Simulation summary

When Si4Ge3Sn (Cm, #8) (under biaxial strain of -3% in the (001) plane, other dimensions fixed) is calculated with DFT (PBEsol), the softest optical mode frequency at q = 0 (negative if unstable) is -41.77 cm-1.
When Hf3VN4 (P-6m2, #187) is calculated with DFT (r2SCAN), the electron-phonon resistivity at 300 K is 95.4 μΩ·cm.
When silver gallium diselenide (P-4m2, #115) is calculated with DFT (PBEsol), the ΔE relative to I-42d is 32.37 meV atom⁻¹.
We ran DFT (r2SCAN) on HP3-silicon(IV) sulfide (+1% strain along [100], no Poisson relaxation) (remark: without LO-TO splitting) and found that its top zone-centre optical mode is 545 cm-1. In experiments on unstrained SiS2 (bulk chain structure of edge-sharing tetrahedra, Ibam), the highest zone-centre phonon is 630 cm⁻¹ (Raman).